Calculated properties

| Crystal | Symmetry | Method | Calculated band gap [eV] | lab value |
|---|---|---|---|---|
| barium molybdenum oxide BaMoO4 | P21/m | r2SCAN | 4.5 | BaMoO4 (I41/a): band gap = 4.43 eV (Urbach fit of absorption edge) |